First-principles data

monoclinic Sc2ClF5 in P2/m, No. 10 by r2SCAN+rVV10 => total magnetic moment per atom 0.00 μB per atom
rhombohedral ZrYO2N in R3m, No. 160 by r2SCAN meta-GGA => formation energy per atom -3.11 eV atom⁻¹
C15b Ni5Zr by r2SCAN meta-GGA => crystallographic density Dx 8.70 g/cm^3, E_hull (compound itself excluded from the hull) 0 meV atom⁻¹, crystal binding energy relative to isolated atoms 5.11 eV atom⁻¹, density of states at the Fermi level 0.66 per eV per atom
KLiSi2O5 in P21 by r2SCAN meta-GGA => total magnetic moment per atom 0.00 μB per atom
claudetite I (arsenic trioxide) by HSE06+D3 => calculated minimum vertical gap between the valence and conduction bands 5.27 eV, crystallographic density Dx 4.31 g/cm^3, E_hull (compound itself excluded from the hull) -112 meV atom⁻¹ [observed: band gap 4.0 eV (monoclinic), density 4020 kg/m³ (monoclinic (claudetite II))]
rhombohedral AcNaSe2 in R-3m, No. 166 by HSE06 hybrid DFT => calculated minimum vertical gap between the valence and conduction bands 3.55 eV
hexagonal PdBaNaH3 in P6_3/mmc, No. 194 by r2SCANh => total magnetic moment per atom 0.00 μB per atom
monoclinic K2S2O7 (potassium pyrosulfate) in C2/c, No. 15 by G₀W₀@r2SCAN => minimum direct band gap Eg (G0W0 on r2SCAN) 9.58 eV, difference between the direct and fundamental band gaps (G0W0 from r2SCAN) 0.05 eV
orthorhombic In5Sc in Fmmm, No. 69 by r2SCAN meta-GGA => calculated band gap Eg 0.00 eV
CrVWO6 in P42nm, transition: Néel by PBE force theorem, Monte Carlo => AFM transition temperature T_N from force-theorem Jij 153 K
SnGeF8 in Cmmm by r2SCAN+rVV10 => crystallographic density Dx 4.83 g/cm^3, E_hull (compound itself excluded from the hull) 6 meV atom⁻¹, crystal binding energy relative to isolated atoms 4.08 eV atom⁻¹
cubic Co13Y in Fm-3c, No. 226 by r2SCAN meta-GGA => formation energy per atom -0.03 eV atom⁻¹
orthorhombic IrTeI in Pnma, No. 62 by r2SCAN+rVV10 => formation energy per atom -0.21 eV atom⁻¹
MnCoB in Fmmm by r2SCAN meta-GGA => crystallographic density Dx 7.58 g/cm^3, E_hull (compound itself excluded from the hull) 152 meV atom⁻¹, crystal binding energy relative to isolated atoms 4.94 eV atom⁻¹, density of states at the Fermi level 0.35 per eV per atom
Hf2BeB3 in P63/mmc by r2SCAN meta-GGA => total magnetic moment per atom 0.00 μB per atom
rhombohedral CuCrS2 (copper chromium disulfide) in R-3m, No. 166 by r2SCAN meta-GGA => largest site-resolved magnetic moment 2.77 Bohr magnetons, volume magnetization μ0M 0.00 T, energy by which FM order is favored over the best competing order -2 meV per magnetic atom [observed: CuCrS2 (R3m): ordered moment 2.37 μB (for Cr, by neutron diffraction)]
MgAg2Ga in Fm-3m by DFT (PBE) => K0 71 GPa
pure-silica chabazite (SiO2) in R-3m by r2SCAN meta-GGA => r2SCAN high-frequency relative permittivity 1.73 [observed: SiO2 (amorphous): electronic permittivity 2.098 (extrapolated from visible refractive index, refractive index dispersion)]
CsKP3 in Fmmm by LAK => formation energy per atom -0.61 eV atom⁻¹
antifluorite sodium telluride by r2SCAN+rVV10 => formation energy per atom -1.10 eV atom⁻¹ [observed: formation enthalpy -349.4 kJ/mol (298 K)]
triclinic V2Cs3O5F4 in P1, No. 1 by r2SCAN meta-GGA => V/N 20.9 Å³/atom
trigonal rubidium hexafluorogermanate by r2SCAN meta-GGA => shear modulus 15 GPa, tensile modulus 39 GPa
orthorhombic BaSiN2 in Cmce, No. 64 by r2SCAN+rVV10 => crystallographic density Dx 5.33 g/cm^3, E_hull (compound itself excluded from the hull) -134 meV atom⁻¹, crystal binding energy relative to isolated atoms 5.61 eV atom⁻¹
rhombohedral PtFeSr2O6 in R-3, No. 148 by r2SCAN meta-GGA => largest site-resolved magnetic moment 3.71 Bohr magnetons, volume magnetization μ0M 0.00 T, abs(P(EF)) 0.0 %, energy by which FM order is favored over the best competing order -31 meV per magnetic atom
hexagonal InZnCa in P-62m, No. 189 by r2SCAN meta-GGA => formation energy per atom -0.42 eV atom⁻¹
Ca2Cu3O4Cl2 in I4/mmm by a study of an altermagnet's splitting in HSE06 (with r2SCAN's k-mesh correction) (remark: from a coarse k-mesh) => mean AM spin splitting at the HSE06 level 0.035 eV
tetragonal NbGeSb in P4/nmm, No. 129 by r2SCAN meta-GGA => shear modulus 92 GPa, tensile modulus 223 GPa
cubic MnCa2TeO6 in Fm-3m, No. 225 by r2SCAN+U => total magnetic moment per atom 0.00 μB per atom
NaSrLaH6 in P3 by HSE06 hybrid DFT => calculated band gap Eg 4.03 eV
cubic Al8Ni7Ti6Si8 in Fm-3m, No. 225 by r2SCAN meta-GGA (remark: the magnetic order is undecided) => largest site-resolved magnetic moment 0.14 Bohr magnetons, volume magnetization μ0M 0.03 T, abs(P(EF)) 35 %, energy by which FM order is favored over the best competing order 1 meV per magnetic atom
HfFe2Si2 in Pbcm by r2SCAN meta-GGA => total magnetic moment per atom 0.00 μB per atom
orthorhombic MoNbCsO6 in Ima2, No. 46 by r2SCAN meta-GGA => V/N 16.0 Å³/atom